Simulation summary

formula, symmetry, case, functional, volume [Å³/atom], expt.
ZrAgIn, Cmcm, -, SG4, 19.9, -
rutile SnO2, -, +1.2% uniaxial strain along [100], PBEsol, 12.2, unstrained SnO2 (P42/mnm): volume 11.91 Å³/atom (diffraction)